Simulation summary

- AlMnSm3S7 in P6_3: DFT-r2SCAN ΔH_f -1.97 eV per atom
- pyrochlore Y2Ti2O7 in Fd-3m: r2SCAN+rVV10 ΔH_f -3.71 eV per atom [experimental value: formation enthalpy -3870 kJ/mol (powder, 298.15 K, oxide melt solution calorimetry)]
- ScTiO in P3m1: DFT-r2SCAN ΔH_f -2.02 eV per atom
- Sc3Sb2Se in Immm: DFT-r2SCAN ΔH_f -1.35 eV per atom